Q: What does PET-OMAD-S (machine-learned potential) give for Pd2PtTe6 (space group R-3)?
A: The K0 is 77 GPa.

Q: What does rSCAN give for Cd2Mg2SSeTe2 (space group Amm2)?
A: The ΔEf is -0.95 eV per atom.

Q: What does vdW-DF3-opt1 give for pyrite-type O2Si (space group Pa-3) (at a pressure of 6 GPa) (remark: without LO-TO splitting)?
A: The highest optical phonon frequency at Γ is 821 cm^-1.
Experiment gives O2Si (P42/mnm) at ambient pressure a highest zone-centre phonon of 966.2 cm⁻¹ (Raman).

Q: What does PBEsol+SOC give for Au3Cu (space group P63/mmc)?
A: The DOS near EF (about ±0.2 eV) is 0.304 states/eV per atom.

Task: estimate the DFT (r2SCAN) result for As3CdGeIn2Sb (space group Cm).
Answer: transverse wave speed cT in a polycrystalline solid 2.210 km s⁻¹ and θD from the mean sound velocity 240.4 K

Q: What does mBEEF give for Al2TaZn (space group I-4m2) (cell parameters taken from WZnAl2)?
A: The DOS near EF (about ±0.2 eV) is 0.338 states/eV per atom and the mean Fermi speed is 5.482 10⁵ m/s.

Task: estimate the GFN1-xTB (tight binding) result for AgBr4Cu2 (space group I-4) (cell parameters taken from AgCu2I4).
Answer: lowest zone-center optical phonon frequency (negative if imaginary) 43.76 cm^-1

Q: What does PET-OMat-S (machine-learned potential) give for AlC2Hf4Ru (space group P-6m2) (remark: without LO-TO splitting)?
A: The highest optical phonon frequency at Γ is 549 cm^-1.

Q: What does DFT (r2SCAN) give for HfZr3Zn2 (space group P4mm)?
A: The density ρ is 7.990 g/cm3, the mean nearest-neighbour (NN) spacing is 2.911 Å, the a-axis length is 3.273 Å, the length of lattice vector c is 11.31 Å and the average Zn-site bond length (12 nearest neighbors) is 3.034 Å.

Q: What does DFT-PBEsol give for EuCoGe3 (space group I4mm)?
A: The volume per atom is 17.6 A^3/atom.

Q: What does r2SCAN+rVV10 give for Cu2Sb-type AlGeMn (space group P4/nmm) (at a pressure of 20 GPa)?
A: The magnetic moment per atom is 0.72 μB per atom.
In experiments on AlGeMn (Cu2Sb type, P4/nmm) at ambient pressure, the saturation moment per atom is 0.567 μB (spontaneous moment).

Q: What does DFT-PBEsol give for BaSnWO6 (space group P312) (on the lattice of BaPtWO6) (remark: without LO-TO splitting)?
A: The highest optical phonon frequency at Γ is 779 cm^-1.

Task: estimate the WC result for CaNbO6Sb (space group Cm) (remark: doubtful: it includes the strain energy of another functional's geometry).
Answer: E_mix (ref. CaNb2O6 and CaSb2O6, both C2/m) 21.35 meV per atom

Task: estimate the DFT (LDA) result for Hf6Nb2CrIn3 (space group Cmmm) (remark: doubtful: it includes the strain energy of another functional's geometry).
Answer: E_mix (ref. Hf2CrIn and Hf2NbIn, both P4/mmm) 17.13 meV per atom

Q: What does DFT-PBEsol give for NaInTe2 (space group P-3m1)?
A: The ΔEf is -0.52 eV per atom.

Task: estimate the SCAN result for Al4PtSi (space group R-3m) (remark: doubtful: it includes the strain energy of another functional's geometry).
Answer: ΔEf -0.58 eV per atom

Task: estimate the PET-MAD-S 1.6 (machine-learned potential) result for Ga5Mg2Zn (space group Cmmm).
Answer: K0 56 GPa

Q: What does PET-OMAD-S (machine-learned potential) give for AgBa2Cu3O4 (space group C2/m) ([010] axis strained by +2%, remaining dimensions unchanged)?
A: The E_strain is 2.091 meV per atom and the uniaxial stress (+ tensile, − compressive) is 1.993 GPa.

Task: estimate the DFT (r2SCAN) result for Ga2MnNi3 (space group P-3m1) (-1.5% (0001) biaxial strain).
Answer: magnetic moment per atom 0.76 μB per atom

Task: estimate the MACE-MPA-0 (machine-learned potential) result for Co2LaPb2Zr (space group P-3m1).
Answer: K0 89 GPa

Q: What does DFT (r2SCAN) give for ordered Si0.5Ge0.125Sn0.375 (space group Pmm2) (-0.8% (010) biaxial strain)?
A: The a-axis length is 4.136 Å, the b-axis length is 8.284 Å, the length of lattice vector c is 5.882 Å, the density ρ is 4.458 g/cm3, the mean nearest-neighbour (NN) spacing is 2.481 Å and the shortest bond length from Si to its first coordination sphere is 2.421 Å.

Task: estimate the DFT (r2SCAN) result for Ir2NbW (space group Pmmm).
Answer: electron-phonon resistivity at 300 K 10.7 uOhm cm

Q: What does DFT-PBEsol give for Al4As2NP (space group P-42m)?
A: The θD from the mean sound velocity is 476.8 K.

Task: estimate the SevenNet-0 (machine-learned potential) result for C2SiZr (space group R3m) (remark: doubtful: the cell is unstable against strain in DFT).
Answer: elastic tensor component C44 35.33 GPa, νH 0.356, longitudinal sound velocity vl (polycrystalline) 7.486 km s⁻¹, transverse wave speed cT in a polycrystalline solid 3.536 km s⁻¹ and θD from the mean sound velocity 499.4 K